{"compound": "F3Ni", "space_group": "Pm-3m", "method": "MACE-MPA-0 (machine-learned potential)", "V/N [Å3/atom]": 15}
{"compound": "C3LuSc3", "space_group": "Cc", "method": "r2SCAN+SOC", "CBM effective mass [m₀]": 0.21}
{"compound": "AuCNO", "space_group": "Cmcm", "system": "at p = 8 GPa", "method": "DFT (LDA)", "remark": "doubtful", "CBM effective mass [m₀]": 0.20}
{"compound": "AsOF", "space_group": "Cc", "system": "+3% biaxial strain in the (100) plane", "method": "HSE06+D3", "theoretical lowest direct bandgap [eV]": 5.628, "hole eff. mass (directional harmonic avg.) [m₀]": 1.636}
{"compound": "N5OTa6", "space_group": "I4/mmm", "method": "PBEsol+SOC", "electronic density of states near the Fermi level (within about 0.4 eV) [states/eV per atom]": 0.513}
{"compound": "InTa7", "space_group": "Cmmm", "system": "at p = 9 GPa", "method": "DFT-PBEsol", "theoretical energy gap [eV]": 0.0}
{"compound": "S3SeZr2", "space_group": "Fmm2", "system": "at p = 12 GPa", "method": "HSE06+D3(BJ)", "V/N [Å3/atom]": 16}
{"compound": "Ag7Ir", "space_group": "Fm-3m", "method": "r2SCAN+rVV10", "electronic density of states near the Fermi level (within about 0.2 eV) [states/eV per atom]": 0.366}
{"compound": "SrTe3", "space_group": "P-421m", "system": "at 2 GPa", "method": "r2SCANh", "theoretical lowest direct bandgap [eV]": 1.465}
{"compound": "U2Zr", "space_group": "P6/mmm", "method": "DFT-r2SCAN", "formation energy per atom [eV atom⁻¹]": 0.1}
{"compound": "CoNi4PdPt2Si4", "space_group": "Amm2", "method": "PET-OMat-S (machine-learned potential)", "compression modulus [GPa]": 201}
{"compound": "Ba3S4Zn", "space_group": "R-3c", "method": "DFT-PBEsol", "V/N [Å3/atom]": 28}
{"compound": "CdHg3S4", "space_group": "R3m", "system": "uniaxially strained by +2.4% along [11-20]", "method": "DFT-r2SCAN", "V/N [Å3/atom]": 26}
{"compound": "HfTiV2Se2Te6", "space_group": "P1", "system": "on the lattice of HfTiZr2Se2Te6", "method": "r2SCAN+D3(BJ)-ATM", "electronic density of states near the Fermi level (within about 0.4 eV) [states/eV per atom]": 0.504, "spin polarization near E_F [%]": 55.71, "maximum spin magnetic moment on a single atom [Bohr magnetons]": 1.732}
{"compound": "AuSe2Sr", "space_group": "C2/m", "method": "DFT-PBEsol", "remark": "doubtful: the cells may differ in a second way, such as a distortion that only some of them made, so their differences needn't come from the stated change", "electronic density of states near the Fermi level (within about 0.2 eV) [states/eV per atom]": 0.789, "average electron speed at the Fermi level [10⁵ m/s]": 2.811}
{"compound": "Zr2WTi2C5", "space_group": "R-3m", "system": "at 8 GPa", "method": "CHGNet 0.3.0 (machine-learned potential)", "V/N [Å3/atom]": 11}
{"compound": "Ba3HfO9Sc2", "space_group": "P-3m1", "system": "(0001) plane strained biaxially by +1%, remaining dimensions unchanged", "method": "DFT-r2SCAN", "theoretical energy gap [eV]": 0.0}
{"compound": "O7Si2Ti2", "space_group": "C2/m", "system": "uniaxially strained by +1.5% along [010]", "method": "vdW-DF", "magnetic moment per atom [μB/atom]": 0.2}
{"compound": "FeK2O6Ru", "space_group": "R3m", "system": "uniaxially strained by -1% along [0001]", "method": "DFT-PBEsol", "electronic density of states near the Fermi level (within about 0.2 eV) [states/eV per atom]": 0.349, "spin polarization near E_F [%]": -24.15, "maximum spin magnetic moment on a single atom [Bohr magnetons]": 1.154, "E(ε) − E(0) [meV per atom]": 0.437, "σ (uniaxial, tension positive) [GPa]": -0.669}
{"compound": "MgSe4Y2", "space_group": "I-4", "method": "DFT-HSE06", "elastic stiffness constant C33 [GPa]": 31.96, "elastic stiffness constant C44 [GPa]": 8.69, "Voigt-Reuss-Hill Poisson ratio ν_VRH": 0.394}
{"compound": "CoMn2O6Ti", "space_group": "R3", "method": "PET-OMat-S (machine-learned potential)", "Hill-averaged shear modulus G_H [GPa]": 65.10, "Hill-averaged Young's modulus [GPa]": 171.3, "elastic stiffness constant C11 [GPa]": 273.4, "elastic stiffness constant C12 [GPa]": 125.0, "elastic stiffness constant C13 [GPa]": 98.08, "elastic stiffness constant C33 [GPa]": 220.1}
{"compound": "HgO4W", "space_group": "I4_1/a", "method": "DFT-PBEsol", "remark": "without LO-TO splitting", "top zone-centre optical mode [cm^-1]": 872, "experimental value": "HgO4W (C2/c): highest zone-centre phonon = 924 cm⁻¹ (powder, Raman scattering at ambient pressure)"}
{"compound": "Cd5MgS5Se", "space_group": "Cm", "method": "HSE06@PBE", "theoretical energy gap [eV]": 2.1}
{"compound": "As5Ga", "space_group": "Cc", "system": "at p = 2 GPa", "method": "rev-vdW-DF2", "lattice constant a [angstrom]": 9.049, "unit cell dimension b [angstrom]": 10.98, "unit cell dimension c [angstrom]": 5.451, "ρ_calc [g/cm³]": 5.867, "average nearest-neighbor distance [angstrom]": 2.496, "minimum first-shell distance around Ga [angstrom]": 2.543}